{"formula": "Lu2O3", "sg": "R-3, rhombohedral", "xc": "CHGNet 0.3.0 (machine-learned potential)", "atomic volume [Å^3/atom]": 14, "experimental value": "Lu2O3 (I213): volume = 14.02 Å³/atom (diffraction)"}
{"formula": "ScInGa2O6", "sg": "P-3m1, trigonal", "xc": "PBEsol", "bulk modulus B_0 [GPa]": 191}
{"formula": "NbZr3O8", "sg": "P-4m2, tetragonal", "case": "(001) biaxial strain, ε = -3%", "xc": "PET-OMAD-S (machine-learned potential)", "strain energy [meV/atom]": 35.92, "average in-plane normal stress (+ tensile, − compressive) [GPa]": -17.79}
{"formula": "MgZn3O4", "sg": "P3m1", "case": "-3% uniaxial strain along [0001], other dimensions held", "xc": "PBE", "strain energy [meV/atom]": 6.019, "uniaxial stress (tension positive) [GPa]": -4.919}
{"formula": "Hf2ZrTiSi4", "sg": "Pm", "case": "-0.75% biaxial strain in the (100) plane", "xc": "PBEsol", "lattice parameter a [angstrom]": 5.196, "b-axis lattice constant [angstrom]": 3.700, "c-axis length [angstrom]": 6.725, "crystal density [g cm⁻³]": 7.815, "average nearest-neighbour interatomic distance [angstrom]": 2.537, "minimum first-shell coordination distance d_min of Hf [angstrom]": 2.634}
{"formula": "Sr2NbSnO6", "sg": "P4/m, tetragonal", "xc": "PBEsol", "crystal density [g cm⁻³]": 5.951, "average nearest-neighbour interatomic distance [angstrom]": 2.132, "lattice parameter a [angstrom]": 5.720, "c-axis length [angstrom]": 4.118, "average of the 6 shortest interatomic distances from the Nb site [angstrom]": 2.018}
{"formula": "GeS", "case": "2D form, isotropic in-plane strain of +1.5%", "xc": "PBEsol", "valence band maximum below the vacuum level [eV]": 5.2}
{"formula": "CdFeSeTe", "sg": "Pmmm, orthorhombic", "case": "lattice fixed to that of CdFeSTe", "xc": "PBEsol", "average nearest-neighbour interatomic distance [angstrom]": 2.693, "average of the 6 shortest interatomic distances from the Se site [angstrom]": 2.736}
{"formula": "Pb2HfZrO6", "sg": "P4mm, tetragonal", "case": "(110) biaxial strain, ε = +1.6%", "xc": "r2SCAN", "perpendicular strain ε_⊥ along the (110) normal [%]": -1.039}
{"formula": "GaAlO3", "sg": "R3c, rhombohedral", "case": "lattice fixed to that of LuAlO3", "xc": "PBE", "theoretical lowest direct band-gap energy E_dir [eV]": 2.368, "experimental value": "GaAlO3 (alloy, R-3c): band gap = 6.45 eV (film, XPS energy-loss onset)"}
{"formula": "Zn4GeSiO8", "sg": "I-4, tetragonal", "xc": "PBEsol", "conduction-band effective mass [m_e]": 0.29}
{"formula": "CuZn2AlSe4", "sg": "I-42m, tetragonal", "xc": "LDA", "atomic volume [Å^3/atom]": 21}
{"formula": "YAlO3", "sg": "R32", "case": "+2.4% uniaxial strain along [1-100], other dimensions held", "xc": "PBEsol", "minimum optical phonon frequency ω_min at the Γ point (imaginary modes negative) [cm⁻¹]": 121.2}
{"formula": "BaSrTi2O6", "sg": "P4/mmm", "case": "+1.5% shear strain between [110] and [001]", "xc": "PBEsol", "strain energy [meV/atom]": 0.859, "stress in shear [GPa]": 1.613}
{"formula": "Sr3CdFe2O6", "sg": "C2/m, monoclinic", "case": "(100) biaxial strain, ε = +0.8%", "xc": "PBE", "net magnetization [μB/atom]": 0.6}
{"formula": "Pb7GeO8", "sg": "Cm, monoclinic", "case": "lattice fixed to that of Sn7GeO8", "xc": "rev-vdW-DF2", "remark": "doubtful", "harmonic mean of the directional hole effective masses [m_e]": 3.701}